## monoclinic K₂SrMg₂S₄ (space group C2/m, No. 12)
DFT-PBEsol results
heat of formation: -1.52 eV atom⁻¹

## tetragonal TaGe (space group I4₁md, No. 109)
DFT-r2SCAN results
near-Fermi-level density of states (DOS, window half-width ≈ 0.2 eV): 0.829 states/eV per atom
mean magnitude of the group velocity on the Fermi surface: 2.320 10⁵ m/s

## tetragonal TaSn₂ (space group I4/mcm, No. 140)
TPSS results
heat of formation: -0.05 eV atom⁻¹

## tetragonal MgIn₂Se₄ (magnesium indium selenide) (space group P-42m, No. 111)
DFT-r2SCAN results
cell length a: 5.817 angstrom
c lattice constant: 5.940 angstrom
theoretical density: 4.708 g/cm3
average nearest-neighbor distance: 2.591 angstrom

## ZrMoZn4 (space group F-43m), +1% biaxial strain in the (111) plane
rMS-RPBEl results
near-Fermi-level density of states (DOS, window half-width ≈ 0.2 eV): 0.464 states/eV per atom
energy relative to the unstrained structure: 1.638 meV per atom
average in-plane normal stress (+ tensile, − compressive): 2.551 GPa

## CrB-type NbB (space group Cmcm), -0.8% biaxial strain in the (001) plane
DFT-HSE06 results
average volume per atom: 11.1 Å3/atom
experiment: unstrained NbB (Cmcm): volume = 11.39 Å³/atom (diffraction)

## In4Se3S (space group R3m)
DFT (LDA) results
elastic stiffness coefficient c13: 15.45 GPa
elastic stiffness coefficient c33: 35.45 GPa
elastic stiffness coefficient c44: 10.90 GPa
Poisson's ratio (Voigt–Reuss–Hill average): 0.273

## NaGaS2 (space group P-3m1), on the lattice of NaAlS2
DFT-HSE06 results
calculated E_g: 2.54 eV

## monoclinic Mg₃ZnO₂S₂ (space group C2, No. 5)
HISS results
average volume per atom: 15.9 Å3/atom

## cubic MnRh₂Ga (space group Fm-3m, No. 225), [001] axis strained uniaxially by -1.5%
LDA+SOC results
magnetic moment per atom: 1.02 Bohr magnetons per atom

## Cs4Si2AsP3 (space group Cm)
DFT-r2SCAN results
mean electronic dielectric constant ε_∞: 5.200
static refractive index n(0) averaged over directions: 2.280

## HgV2O6 (space group Amm2)
DFT-PBEsol results
heat of formation: -1.83 eV atom⁻¹

## B2 PdAl (space group Pm-3m), -1.2% biaxial strain in the (001) plane
DFT (LDA) results
remark: doubtful: the k-mesh, or the interpolation on it, may be too coarse; without LO-TO splitting
highest phonon wavenumber at q = 0 (without LO–TO splitting): 249 1/cm

## rhombohedral KNO₃ (potassium nitrate) (space group R32, No. 155)
DFT-HSE06 results
calculated E_g: 5.15 eV

## BeLi2SnS4 (space group I-4)
DFT-r2SCAN results
average volume per atom: 19.7 Å3/atom

## trigonal Ta₂W₃Ru₄ (space group P-3m1, No. 164), lattice parameters set to Ta₂W₃Mo₄ values
BEEF-vdW results
remark: doubtful
near-Fermi-level density of states (DOS, window half-width ≈ 0.2 eV): 1.266 states/eV per atom

## cubic Sr₂PtPd (space group Fm-3m, No. 225)
DFT-PBEsol results
average volume per atom: 23.9 Å3/atom

## monoclinic InAl₇N₅AsP₂ (space group Pm, No. 6), [010] axis strained uniaxially by +1%
DFT-r2SCAN results
average volume per atom: 14.6 Å3/atom

## monoclinic Cu₂CdSiSSe₃ (space group Cm, No. 8), [100] axis strained uniaxially by -1.6%
PET-MAD-S 1.6+D3(BJ) (machine-learned potential) results
wavenumber of the lowest-lying optical phonon at the Brillouin zone centre (negative if imaginary): 40.82 1/cm

## TiPtSe4 (space group P-3m1)
optB88-vdW results
remark: without LO-TO splitting
highest phonon wavenumber at q = 0 (without LO–TO splitting): 281 1/cm

## rhombohedral CaBiO₃ (space group R3, No. 146), pressurized to 15 GPa
DFT-r2SCAN results
relative volume variation: -11.93 %

## NiCu3Mg2 (space group P-3m1)
RPA@r²SCAN results
heat of formation: 0.14 eV atom⁻¹

## monoclinic Y₂In₂Se₅S (space group Cm, No. 8), under uniaxial strain of -4.5% in the [001] direction, other dimensions fixed
r²SCAN+D3(BJ) results
calculated minimum direct energy gap: 0.869 eV

## monoclinic Mg₃Zn₃GeO₈ (space group C2/m, No. 12)
r²SCAN+D3(BJ)-ATM results
static relative permittivity: 11.9